At the DFT (r2SCAN) level, As₂O₅ (arsenic anhydride) (space group C2/c) shows a volume of 11.4 Å³ per atom. As measured, As2O5 (P212121) has a volume of 12.07 Å³/atom (diffraction).
At the DFT-PBE level, TbPtZn (space group Pnma) shows a volume of 19.9 Å³ per atom.
At the r2SCAN+rVV10 level, PbSO3 (space group P21/m) shows a volume of 14.4 Å³ per atom. As measured, it has a volume of 14.77 Å³/atom (diffraction).
At the DFT-PBE level, As1 Pd1 Yb1 (space group P6₃/mmc) shows a volume of 20.8 Å³ per atom.
At the DFT (r2SCAN) level, K3 La2 O12 Ta3 (space group P1) shows a volume of 14.6 Å³ per atom.
According to DFT (r2SCAN), pyrochlore Hg₂Ru₂O₇ has a volume of 12.2 Å³ per atom. In the lab, Hg2Ru2O7 (Fd-3m) shows a volume of 12.06 Å³/atom (293 K, diffraction).
At the HSEsol level, MgS2 (space group P-421m) shows a volume of 19.4 Å³ per atom.
At the DFT (r2SCAN) level, K1 P1 Rh1 (space group P4/nmm) shows a volume of 27.2 Å³ per atom.
At the HSE06+D3 level, In2 Mg2 Se3 Te2 (space group C2) shows a volume of 29.1 Å³ per atom.
According to DFT (r2SCAN), MgFeNi2B2 (space group P62) has a volume of 10.0 Å³ per atom.
At the DFT (r2SCAN) level, B2 Ce1 Co2 N1 (space group I4/mmm) shows a volume of 10.6 Å³ per atom.
At the r2SCAN+rVV10 level, Co1 Cs2 Mn1 O4 (space group I4̄) shows a volume of 17.8 Å³ per atom.